First-principles data

Calculations on cristobalite-type BPO4 (I-4) with r2SCAN meta-GGA yield a bulk modulus B_0 of 64 GPa. Measurements on it find a bulk modulus of 56 GPa (powder, high-pressure X-ray diffraction). With PET-OMat-S (machine-learned potential), we obtain for Mg2Cd2SeTe3 (Pmmm) a bulk modulus B_0 of 49 GPa. With PET-OMat-S (machine-learned potential), we obtain for FeNiSn2 (P6/mmm) a bulk modulus B_0 of 97 GPa. Calculations on Ni3Pd (P-6m2) with EAM (force field) yield a bulk modulus B_0 of 141 GPa. Calculations on TaNb4N5 (Cm) with PET-MAD-S 1.6 (machine-learned potential) yield a bulk modulus B_0 of 267 GPa. With GFN1-xTB (tight binding), we obtain for Ge7Si3 (R3m) a bulk modulus B_0 of 73 GPa. Calculations on cerium monosulfide (Fm-3m) with r2SCAN meta-GGA yield a bulk modulus B_0 of 90 GPa. Experimentally, it has a bulk modulus of 82 GPa. Calculations on PtAuPd2Zn4 (Pmmm) with PET-OMat-S (machine-learned potential) yield a bulk modulus B_0 of 141 GPa. Calculations on Ba2ZrRuO6 (Fm-3m) (on the lattice of Ba2TiRuO6) with DFT (PBEsol) yield a bulk modulus B_0 of 246 GPa. Calculations on AlIn2P5Sb2 (Cm) with PET-OMat-S (machine-learned potential) (remark: doubtful) yield a bulk modulus B_0 of 43 GPa. With MACE-MPA-0 (machine-learned potential), we obtain for HfNbO4 (Pc) a bulk modulus B_0 of 218 GPa. With DFT (PBE), we obtain for L12 NbZn3 (Pm-3m) a bulk modulus B_0 of 123 GPa. Calculations on GeRu (Pm-3m) with DFT (PBE) yield a bulk modulus B_0 of 212 GPa. Calculations on cerium hexaboride (Pm-3m) with DFT-LDA yield a bulk modulus B_0 of 188 GPa. As measured, it has a bulk modulus of 168 GPa (CsCl-type). With DFT (PBE), we obtain for cupric oxide (Fm-3m) a bulk modulus B_0 of 177 GPa. Calculations on w-aluminum nitride with DFT (PBE) yield a bulk modulus B_0 of 195 GPa. In the lab, it shows a bulk modulus of 202 GPa (wurtzite).